Al₅InP₂As₄ (space group P3m1, No. 156), uniaxial strain ∥ [11̄00]: +2% by DD-r²SCANH -> theoretical band gap 1.5 eV
ordered In₀.₅Ga₀.₅N (space group P3m1, No. 156) by HSE06@PBE -> theoretical band gap 1.2 eV; vs expt.: In0.5Ga0.5N (alloy, wurtzite, P63mc): band gap 1.75 eV (film, 295 K, optical absorption)
Pd2AuAl (space group P4/mmm) by HSE12s -> theoretical band gap 0.0 eV
ordered GeSe₀.₅Te₀.₅ (space group P2₁/m, No. 11), [100], [010] shear strain component = +3.38% by LDA -> theoretical band gap 0.2 eV